First-principles data

## VTi2HfS8 (Pmmm), under biaxial strain of +2% in the (100) plane
DFT (PBE) results
net magnetic moment: 0.07 μB/atom

## Mn3TeO6 (R-3), under biaxial strain of -1.5% in the (11-20) plane
DFT (PBEsol) results
remark: not the ground state
net magnetic moment: 1.50 μB/atom

## CsMn2P2 (I4/mmm)
DFT (PBE) results
net magnetic moment: 0.70 μB/atom

## TiScO3 (R-3c), constrained to the ScYO3 lattice
DFT (PBEsol) results
net magnetic moment: 0.20 μB/atom

## Ag2MnO3 (Cmc21)
PBE+U results
net magnetic moment: 0.50 μB/atom

## RuVSi (P31m), constrained to the WRuSi lattice
DFT (PBEsol) results
net magnetic moment: 0.16 μB/atom

## TaVO4 (Cmmm), under an applied pressure of 5 GPa
PW91 results
net magnetic moment: 0.33 μB/atom

## Tl4EuTe3 (I4/mcm)
PBE+U results
net magnetic moment: 0.00 μB/atom

## MnS2 (Fd-3m)
DFT (r2SCAN) results
net magnetic moment: 1.00 μB/atom

## CoPd3 (Pm-3m)
BLYP results
net magnetic moment: 0.77 μB/atom
expt.: CoPd3 (alloy, Fm-3m): saturation moment per atom 0.85 μB (magnetic induction)

## Fe2WHf (Pmmm), constrained to the HfWRu2 lattice
WC results
net magnetic moment: 0.65 μB/atom

## L10 NiFe
DFT (LDA) results
net magnetic moment: 1.56 μB/atom
expt.: Fe0.5Ni0.5 (alloy, Fm-3m): saturation moment per atom 1.65 μB (magnetisation)

## Rb2MnF6 (Fm-3m), -0.8% biaxial strain in the (111) plane
DFT (r2SCAN) results
net magnetic moment: 0.33 μB/atom

## Cd3AgPt3Co (P4mm), constrained to the CoAu3AgCd3 lattice
DFT (PBE) results
net magnetic moment: 0.22 μB/atom

## VMgPCl (P4/mmm), under biaxial strain of -2.25% in the (001) plane
LDA (VWN) results
net magnetic moment: 0.00 μB/atom

## Hf2TiVO8 (Cm), +2% biaxial strain in the (100) plane, other dimensions held
DFT (r2SCAN) results
net magnetic moment: 0.08 μB/atom